First-principles data

Zn4MnS5 in P3m1 was studied in DFT-r2SCAN, where its ΔE_f equals -1.00 eV/atom.

tetragonal RhFeZr4 in I422 was studied in DFT-r2SCAN, where its ΔE_f equals -0.28 eV/atom.

Within DFT-HSE06, rhombohedral ZrAg2TeO6 in R-3 is found to have a ΔE_f of -1.47 eV/atom.

Within DFT-r2SCAN, Ta5Ga3 in I4/mcm is found to have a ΔE_f of -0.33 eV/atom. Experiment gives it a formation enthalpy of -226.4 kJ/mol (powder, direct synthesis calorimetry at 1373 K).